Simulation summary

tetragonal NaPoSe2 (I41/amd, tetragonal)
functional: DFT-PBEsol
remark: without LO-TO splitting
highest phonon wavenumber at q = 0 (without LO–TO splitting): 164 cm^-1

triclinic Ag2Mo2O7 (silver dimolybdate) (P-1, triclinic)
functional: DFT-r2SCAN
lattice parameter a: 6.015 Å
unit cell dimension b: 7.333 Å
cell length c: 7.688 Å
experiment: a = 6.097, b = 7.507, c = 7.678 Å (295 K, powder XRD, on the paper's own axes)

tetragonal In2GaAl2Sb5 (I-4m2, tetragonal), (100) surface plane, 4.5 Å film
functional: DFT-HSE06
E_vac − E_CBM: 3.71 eV

monoclinic W2Mo3S4Se6 (Cm, monoclinic)
functional: r2SCAN+D3(BJ)
formation energy from the elements: -0.84 eV atom⁻¹

monoclinic Sc5NO5 (C2/m, monoclinic), neutral v(O) (site 3 of 3), 33-atom cell, from the pure elements
functional: DFT-HSE06
remark: doubtful: it includes the strain energy of another functional's geometry
E_form: 6.63 eV

tetragonal Ga3Fe5N (I4mm, tetragonal)
functional: SevenNet-0 (machine-learned potential)
formation energy from the elements: -0.17 eV atom⁻¹

orthorhombic Ag2GeS2Se (Cmc21, orthorhombic), (100) surface plane, 11.8 Å film
functional: DFT-PBEsol
theoretical Eg (direct): 1.125 eV

rhombohedral Sc4Pd2NiZn (R-3m, rhombohedral), (11-20) surface plane, 9.2 Å film
functional: HSE03
mean density of states in a window of roughly ±0.2 eV centred on EF: 0.730 states/eV per atom

triclinic Ta3Mo (P-1, triclinic), neutral v(Mo), 32-atom cell
functional: DFT-PBEsol
mean density of states in a window of roughly ±0.4 eV centred on EF: 1.072 states/eV per atom

ScCoC2 (P4/nmm), (100) surface, 5.0 Å film
functional: DFT-r2SCAN
E_vac − EF: 3.97 eV

Ba4InO (I41/a), (001) surface, 18.0 Å film
functional: r2SCAN+rVV10
E_vac − EF: 2.13 eV

monoclinic Bi3SbS3Te3 (Cm, monoclinic), neutral Te(S) (next to 3 Bi and 3 Sb), 30-atom cell
functional: HSE06+D3(BJ)
theoretical largest energy gap near the Fermi level: 0.992 eV
theoretical electronic gap between occupied and empty levels: 0.992 eV

orthorhombic Pt3Ni (Pmmm, orthorhombic), Co(Ni), 1 in 8
functional: PET-OMat-S (machine-learned potential)
energy of substitution: -0.04 eV

tetragonal Ru3Ir2NiAl2 (P4/mmm, tetragonal), (110) surface plane, 9.6 Å film
functional: optB88-vdW
mean density of states in a window of roughly ±0.2 eV centred on EF: 0.925 states/eV per atom

tetragonal NiAlS2 (I-42d, tetragonal), neutral Al(Ni), 32-atom cell
functional: DFT-HSE06
net spin magnetisation per cell: 5 μB
maximum local spin moment: 0.911 μB

tetragonal Ga5As4Sb (I-4m2, tetragonal), neutral Cu(i), 30-atom cell
functional: DFT-HSE06
theoretical largest energy gap near the Fermi level: 0.934 eV
theoretical electronic gap between occupied and empty levels: 0.000 eV

CoTeO3 (Pnma), (001) surface, 10.5 Å film
functional: r2SCAN+rVV10
remark: not the ground state
E_vac − E_CBM: 3.74 eV

monoclinic Co4Fe4Pd3PtNi4 (C2/m, monoclinic)
functional: DFT-HSE06
net spin moment: 1.60 μ_B/atom

monoclinic Sr2AuN (P21/m, monoclinic), (010) surface plane, 7.8 Å film
functional: DFT-HSE06
E_vac − E_CBM: 2.66 eV

chalcopyrite CuAlS2 (I-42d), Co substituting for Al, 1 in 8
functional: DFT-PBEsol
theoretical electronic gap between occupied and empty levels: 0.000 eV

hexagonal LaPt2Ni3 (P6/mmm, hexagonal)
functional: DFT-r2SCAN
stiffness matrix element C13: 102.2 GPa
stiffness matrix element C33: 302.7 GPa
stiffness matrix element C44: 64.81 GPa
maximum local spin moment: 0.622 μB
νH: 0.323
polycrystalline longitudinal elastic wave velocity vl: 4.500 km s⁻¹

PtCu3 (Pm-3m), Na substituting for Pt, 25% Na
functional: DFT-r2SCAN
lattice parameter a: 3.709 Å
average nearest-neighbor distance at the 12-coordinate dopant site: 2.657 Å
change in cell volume per atom: 1.624 %

monoclinic NaRuBi2O6 (P21/c, monoclinic), (001) surface plane, 12.0 Å film
functional: DFT-HSE06
remark: not the ground state
ionization potential: 5.19 eV

trigonal Y2ZrZn3 (P-3m1, trigonal), (10-10) surface plane, 16.8 Å film
functional: HISS
remark: doubtful: it includes the strain energy of another functional's geometry
γ_surf: 1.40 J/m2